{"formula": "trigonal Cs2PtC2", "sg": "P-3m1, no. 164", "xc": "DFT-LDA", "computed band gap Eg [eV]": 1.19}
{"formula": "rock-salt NbC", "sg": "Fm-3m", "measured": "volume = 11.16 Å³/atom (diffraction)", "xc": "PET-OMat-S (machine-learned potential)", "volume [Å³/atom]": 11.4}
{"formula": "hexagonal WRu3", "sg": "P6_3/mmc, no. 194", "xc": "rVV10", "remark": "doubtful: it includes the strain energy of another functional's geometry", "ΔHf [eV atom⁻¹]": -0.02}
{"formula": "TaSi2", "sg": "P3112", "case": "neutral Ta vacancy, 27-atom cell", "xc": "DFT (PBE)", "average DOS within approximately ±0.4 eV of the Fermi level [states/eV per atom]": 0.298}
{"formula": "2H-SiC", "sg": "P63mc", "case": "neutral C-on-Si antisite, 36-atom cell", "xc": "DFT (PBE)", "mean radial displacement of the defect's first coordination shell (positive outward) [Å]": -0.207, "maximum change in position of a host atom [Å]": 0.208}
{"formula": "CuPt-type Ga2AsSb", "xc": "PET-OMAD-S (machine-learned potential)", "ΔHf [eV atom⁻¹]": -0.19}
{"formula": "(001) monoclinic TiSiGe surface", "sg": "P2/c, no. 13", "case": "9.0-Å-thick slab", "xc": "r2SCAN meta-GGA", "average DOS within approximately ±0.2 eV of the Fermi level [states/eV per atom]": 0.512}
{"formula": "(110) tetragonal PtNiAl2 surface", "sg": "P4/mmm, no. 123", "case": "4.2-Å-thick slab", "xc": "DFT (PBEsol)", "surface energy γ [J m-2]": 1.55}
{"formula": "monoclinic Ge5Si9", "sg": "C2, no. 5", "xc": "DFT (PBE)", "unit-cell edge length a [Å]": 12.46, "unit cell dimension b [Å]": 5.572, "lattice constant c [Å]": 8.809}
{"formula": "rhombohedral Ti2Al5", "sg": "R-3m, no. 166", "xc": "DFT (PBE)", "average DOS within approximately ±0.4 eV of the Fermi level [states/eV per atom]": 0.655}
{"formula": "(010) α-HAlO2 surface", "case": "5.7-Å-thick slab", "measured": "HAlO2 (boehmite, Cmcm): mean surface energy = 0.5 J/m²", "xc": "DFT (PBE)", "remark": "doubtful: it includes the strain energy of another functional's geometry", "surface energy γ [J m-2]": 1.32}
{"formula": "InTe", "sg": "P63/mmc", "case": "Cd substituting for In, under -1.2% of biaxial strain in the (0001) plane, 1 in 16", "xc": "PET-OMat-S+D3(BJ) (machine-learned potential)", "substitutional energy [eV]": 0.42}
{"formula": "CdInAlO4", "sg": "R3m", "case": "(11-20) surface, 5.0 Å film", "xc": "DFT (PBE)", "IP [eV]": 5.48}
{"formula": "Al6As3SbP2", "sg": "Cm", "xc": "MACE-MPA-0+D3(BJ) (machine-learned potential)", "polycrystalline shear modulus in the Voigt-Reuss-Hill approximation [GPa]": 36.40, "Young's modulus (Voigt–Reuss–Hill average) [GPa]": 95.97, "ω_max(Γ) of the simulation cell [cm-1]": 413.7, "mixing energy relative to Al2AsSb and Al2AsP in the R3m structure [meV atom⁻¹]": -0.922}
{"formula": "hexagonal samarium", "sg": "P6_3/mmc, no. 194", "measured": "Sm (rhombohedral, R-3m): ordered moment = 0.1 μB (for Sm)", "xc": "DFT (PBE)", "average DOS within approximately ±0.2 eV of the Fermi level [states/eV per atom]": 7.020, "average vF [10⁵ m/s]": 0.700, "spin polarisation near the Fermi level [%]": 82.18, "max. atomic spin moment ms [μ_B]": 5.708}
{"formula": "SiSeS", "sg": "Pban", "case": "As substituting for Se, 1 in 16", "xc": "PBE+D3(BJ)", "substitutional energy [eV]": 1.60}